Computed values

Calculations on Sc5Ag4Zn (P4/mmm) with MACE-MPA-0 (machine-learned potential) yield an E_form of -0.30 eV atom⁻¹.
With PET-OMat-S (machine-learned potential), we obtain for orthorhombic IrGe (Pnma) an E_form of -0.32 eV atom⁻¹. In experiments on it, the formation enthalpy is -66.21 kJ/mol (direct synthesis calorimetry).
With r²SCAN+D3(BJ), we obtain for a neutral selenium vacancy (V_{Se}) (site 7 of 7) in trigonal In5Ga3TeSe7 (P3m1) (relative to the pure elements, supercell of 48 atoms) a defect formation energy of 3.58 eV.
With HSE06, we obtain for the (110) surface of FeZn (P4/mmm) (7.1 Å film) (remark: doubtful: the cells may be in different spin or electronic states, so their differences needn't come from the stated change) an average DOS within approximately ±0.2 eV of the Fermi level of 0.343 states/eV per atom, a spin polarization P close to the Fermi level of -22.47 % and a max. atomic spin moment m_s of 3.163 μ_B.
With PBEsol, we obtain for a neutral arsenic vacancy (V_{As}) in monoclinic CsNaPtAs2 (C2/c) (relative to the pure elements, supercell of 30 atoms) (remark: doubtful) a defect formation energy of 1.72 eV.
With PBEsol, we obtain for tetragonal Zr4MnRh3 (P4/mmm) a lowest optical phonon frequency at Γ (imaginary shown as negative) of 50.19 1/cm.
With PET-OMat-S (machine-learned potential), we obtain for normal spinel nickel aluminate a G_VRH of 76.10 GPa, an isotropic Young's modulus in the Voigt–Reuss–Hill (VRH) scheme of 200.9 GPa, an elastic constant C11 of 246.1 GPa, an elastic constant C12 of 155.9 GPa, an elastic constant C44 of 108.1 GPa and a ν_H of 0.320.
With r²SCAN, we obtain for MnCo2NiPt4 (Fmm2) an E_form of -0.27 eV atom⁻¹.